{"compound": "Mg₄In₄Sn", "space_group": "I4/mmm", "method": "PBEsol", "V/N [A^3/atom]": 23.2}
{"compound": "Pd₉Au₂Ag", "space_group": "P4/mmm", "system": "neutral N interstitial defect (Nᵢ), supercell size: 24 atoms, reference: pure elements", "method": "r²SCAN-L", "remark": "doubtful: it includes the strain energy of another functional's geometry", "formation energy [eV]": 2.60}
{"compound": "Pt₃Pd₃Ge₂Si", "space_group": "P-6", "method": "AM05", "remark": "doubtful: it includes the strain energy of another functional's geometry", "formation enthalpy [eV atom⁻¹]": -0.57}
{"compound": "R-phase BiFeO₃", "system": "Au-for-Bi substitution (Au_Bi), sublattice concentration 1/8", "method": "r2SCAN", "substitution energy E_sub [eV]": 4.27}
{"compound": "ordered Cd₀.₇₅Zn₀.₂₅S₀.₂₅Te₀.₇₅", "space_group": "Amm2", "system": "neutral Te on the S site (Te_S), supercell size: 32 atoms, reference: pure elements", "method": "PBEsol", "formation energy [eV]": 0.08}
{"compound": "Ba₆RhPd₂Au", "space_group": "R3", "system": "neutral Pd interstitial (Pdᵢ), supercell size: 30 atoms, reference: pure elements", "method": "r²SCAN+SOC", "remark": "doubtful: it includes the strain energy of another functional's geometry", "formation energy [eV]": -0.79}
{"compound": "ScSeCl", "system": "neutral Se monovacancy (V_Se) in a sheet, supercell size: 36 atoms", "method": "r2SCAN", "thickness excluding van der Waals radii [Å]": 5.500, "mean radial shift ⟨Δr⟩ of the defect's first neighbours (negative if inward) [Å]": 0.110, "maximum host-atom displacement [Å]": 0.153}
{"compound": "H₂NiSeO₅", "space_group": "C2/c", "method": "RS-DDH", "computed largest eigenvalue gap in the neighborhood of the Fermi level [eV]": 5.488, "computed energy of the lowest unoccupied state relative to the highest occupied state [eV]": 5.488, "largest atomic spin magnetic moment [μB]": 1.750}
{"compound": "La₂AgCu₃Al₄", "space_group": "P-4m2", "system": "Au-for-Ag substitution (Au_Ag), sublattice concentration 1/4", "method": "OFR2", "remark": "doubtful: it includes the strain energy of another functional's geometry", "substitution energy E_sub [eV]": -1.03}
{"compound": "BaSr₃Sb₂O", "space_group": "I4mm", "method": "HSE06", "computed minimum direct energy gap [eV]": 1.397}
{"compound": "gamma-GaSe", "space_group": "R3m", "system": "Ru substituting for Se (site 2 of 2), 1 in 14", "method": "rVV10", "substitution energy E_sub [eV]": 3.96}
{"compound": "ordered Mg₁.₅Zn₄.₅Al", "space_group": "Immm", "system": "(001)-oriented surface, film thickness 11.7 Å", "method": "PBEsol", "work function Φ [eV]": 3.95}
{"compound": "BeCdZn₂S₄", "space_group": "R3m", "system": "neutral Cd on the Zn site (Cd_Zn) (site 2 of 2), supercell size: 32 atoms, reference: pure elements", "method": "r²SCAN+rVV10", "formation energy [eV]": 0.66}
{"compound": "Zr4NbNi5Sn5", "space_group": "R3m", "method": "BEEF-vdW", "near-Fermi-level density of states (DOS, window half-width ≈ 0.4 eV) [states/eV per atom]": 0.327}
{"compound": "Nb₂TiC₃", "space_group": "C2/m", "method": "HSE06", "remark": "doubtful: it includes the strain energy of another functional's geometry", "formation enthalpy [eV atom⁻¹]": -0.83}
{"compound": "Ba₃SSe₂", "space_group": "C2/c", "system": "Sb-for-S substitution (Sb_S), sublattice concentration 1/6", "method": "LDA", "net μ_spin per cell [μB]": 1, "largest atomic spin magnetic moment [μB]": 0.551}
{"compound": "Au₄In₂Sb", "space_group": "R-3m", "system": "(10-11)-oriented surface, film thickness 15.6 Å", "method": "N12", "work function Φ [eV]": 4.16}
{"compound": "Mg₈La", "system": "(110) film, film thickness ~14 Å, {100}-oriented with respect to the parent cubic axes, Cd in place of the outermost Mg", "method": "WC", "work function Φ [eV]": 3.50}
{"compound": "Cs₂AgGaCl₆", "space_group": "Fm-3m", "system": "(110)-oriented surface, film thickness 7.2 Å", "method": "PBEsol", "surface energy [J m-2]": 0.18}
{"compound": "MgTi₄Rh₅", "space_group": "P4/mmm", "system": "(110)-oriented surface, film thickness 4.4 Å", "method": "HSE06", "work function Φ [eV]": 4.20}
{"compound": "ordered Cd₀.₄Hg₀.₄Zn₀.₂S", "space_group": "F222", "system": "Ga-for-Hg substitution (Ga_Hg), sublattice concentration 1/6", "method": "TM", "remark": "doubtful: it includes the strain energy of another functional's geometry", "substitution energy E_sub [eV]": -0.52}
{"compound": "Ti₃Ga", "space_group": "Pm-3m", "system": "(111)-oriented surface, film thickness 11.5 Å", "method": "PBEsol", "work function Φ [eV]": 4.35}
{"compound": "PdPt₄Te", "space_group": "Cm", "method": "PBEsol", "average distance from Pd to its 12 nearest neighbors [Å]": 2.884, "average distance from Pt to its 12 nearest neighbors [Å]": 2.878}
{"compound": "Mg₅YAg₆", "space_group": "P2/m", "system": "(001)-oriented surface, film thickness 21.3 Å", "method": "r2SCAN", "near-Fermi-level density of states (DOS, window half-width ≈ 0.2 eV) [states/eV per atom]": 0.368}
{"compound": "Mg₂Sc₂Zr", "space_group": "I4/mmm", "method": "PBEsol", "remark": "without LO-TO splitting", "top zone-centre optical mode [cm^-1]": 248}
{"compound": "PtFeO2", "system": "(11-20) film, about 8 Å thick (on the ordered crystal's own axes), with Co for the outermost Fe", "method": "PBEsol", "work function Φ [eV]": 4.75}
{"compound": "AgZnGa", "space_group": "I4mm", "system": "Al-for-Zn substitution (Al_Zn), sublattice concentration 1/9", "method": "HSE06", "near-Fermi-level density of states (DOS, window half-width ≈ 0.4 eV) [states/eV per atom]": 0.213}
{"compound": "Y₃ScAl₂N₆", "space_group": "C2/m", "method": "HSE06", "mass density [g/cc]": 5.082, "nearest-neighbor distance averaged over all atoms [Å]": 2.151, "cell parameter a [Å]": 16.66, "cell length b [Å]": 3.197, "c [Å]": 5.791, "conventional unit-cell parameter β [degrees]": 107.7}
{"compound": "UPO4Cl", "space_group": "Cmcm", "system": "(001) surface, 3.5 Å film", "method": "PBEsol", "surface energy [J m-2]": 0.65}
{"compound": "PtZn₇Ag", "space_group": "Fmm2", "method": "HSE06", "computed bandgap [eV]": 0.00}
{"compound": "La₂GeI₂", "space_group": "R-3m", "method": "HSE06+D3", "cell parameter a [Å]": 4.477, "c [Å]": 32.93, "mass density [g/cc]": 5.265, "nearest-neighbor distance averaged over all atoms [Å]": 3.165, "mean interlayer distance [Å]": 10.98, "measured": "a = 4.465, c = 32.591 Å (3-layer polytype, diffraction)"}
{"compound": "Pb₃SeSTe", "space_group": "C2/c", "method": "PET-OMAD-S (machine-learned potential)", "V/N [A^3/atom]": 29.2}